{"compound": "rhombohedral CoNi2Cu5", "space_group": "R3m", "method": "r2SCAN meta-GGA", "formation energy per atom [eV atom⁻¹]": 0.03}
{"compound": "ScRh2Si", "space_group": "I4/mmm", "method": "DFT (PBEsol)", "formation energy per atom [eV atom⁻¹]": -1.00}
{"compound": "triclinic WReTe4", "space_group": "P-1", "system": "sheet, thickness 1 layer", "method": "r2SCAN+D3(BJ)", "formation energy per atom [eV atom⁻¹]": 0.00}
{"compound": "monoclinic IrCu", "space_group": "C2/m", "method": "DFT (PBEsol)", "formation energy per atom [eV atom⁻¹]": 0.17}
{"compound": "tetragonal Ba2SrLu2O5Te", "space_group": "I4/mmm", "method": "HSE06 hybrid DFT", "formation energy per atom [eV atom⁻¹]": -3.04}
{"compound": "monoclinic Cd2Zn8Se3S5Te2", "space_group": "C2", "method": "r2SCAN meta-GGA", "formation energy per atom [eV atom⁻¹]": -0.79}
{"compound": "monoclinic HfTaS2Se2", "space_group": "C2/m", "method": "rVV10", "formation energy per atom [eV atom⁻¹]": -1.17}
{"compound": "Sr3AsBi", "space_group": "Pmmn", "method": "r2SCAN meta-GGA", "formation energy per atom [eV atom⁻¹]": -1.24}
{"compound": "LiLa2TaO6", "space_group": "R-3", "method": "HSE06 hybrid DFT", "remark": "doubtful: it includes the strain energy of another functional's geometry", "formation energy per atom [eV atom⁻¹]": -3.26}
{"compound": "monoclinic Pb4SnSe4Te", "space_group": "Cm", "method": "DFT-LDA", "remark": "doubtful: it includes the strain energy of another functional's geometry", "formation energy per atom [eV atom⁻¹]": -0.52}
{"compound": "orthorhombic Cd2SeTe", "space_group": "Pmc2_1", "method": "r2SCAN+rVV10", "remark": "doubtful: it includes the strain energy of another functional's geometry", "formation energy per atom [eV atom⁻¹]": -0.60}
{"compound": "B2 OsAl", "method": "optB88-vdW", "formation energy per atom [eV atom⁻¹]": -0.38, "measured": "formation enthalpy -77 kJ/mol (powder, direct synthesis calorimetry)"}
{"compound": "hexagonal Sc2MnNi3", "space_group": "P6_3/mmc", "method": "DFT-LDA", "remark": "doubtful: it includes the strain energy of another functional's geometry", "formation energy per atom [eV atom⁻¹]": -0.41}
{"compound": "orthorhombic Al5P4Sb", "space_group": "Imm2", "method": "r2SCAN meta-GGA", "formation energy per atom [eV atom⁻¹]": -0.61}
{"compound": "trigonal Na2CdSTe", "space_group": "P3m1", "method": "MS-PBEl", "remark": "doubtful: it includes the strain energy of another functional's geometry", "formation energy per atom [eV atom⁻¹]": -0.87}
{"compound": "tetragonal Sc4BiTeSe2", "space_group": "I-4m2", "method": "PET-OMat-S (machine-learned potential)", "formation energy per atom [eV atom⁻¹]": -1.18}
{"compound": "tetragonal MnPd3Ga2", "space_group": "P4/mmm", "method": "r2SCAN meta-GGA", "formation energy per atom [eV atom⁻¹]": -0.56}
{"compound": "tetragonal La2AsSe", "space_group": "I4_1/amd", "method": "r2SCAN+SOC", "formation energy per atom [eV atom⁻¹]": -2.11}
{"compound": "NaCaP", "space_group": "F-43m", "method": "PET-OMat-S (machine-learned potential)", "formation energy per atom [eV atom⁻¹]": -0.83}
{"compound": "rhombohedral Nb2Mo3", "space_group": "R-3m", "method": "MACE-MPA-0 (machine-learned potential)", "formation energy per atom [eV atom⁻¹]": -0.11}
{"compound": "triclinic Ta3S5", "space_group": "P1", "method": "r2SCAN+D3(BJ)-ATM", "formation energy per atom [eV atom⁻¹]": -1.34}
{"compound": "hexagonal Ti3Pt3Ge2Si", "space_group": "P-62m", "method": "DFT-LDA", "remark": "doubtful: it includes the strain energy of another functional's geometry", "formation energy per atom [eV atom⁻¹]": -0.88}
{"compound": "tetragonal Ta12Os3Ru", "space_group": "I4/mmm", "method": "optB86b-vdW", "formation energy per atom [eV atom⁻¹]": -0.27}
{"compound": "ScLaSe3", "space_group": "P21/m", "method": "HSE06 hybrid DFT", "formation energy per atom [eV atom⁻¹]": -2.05}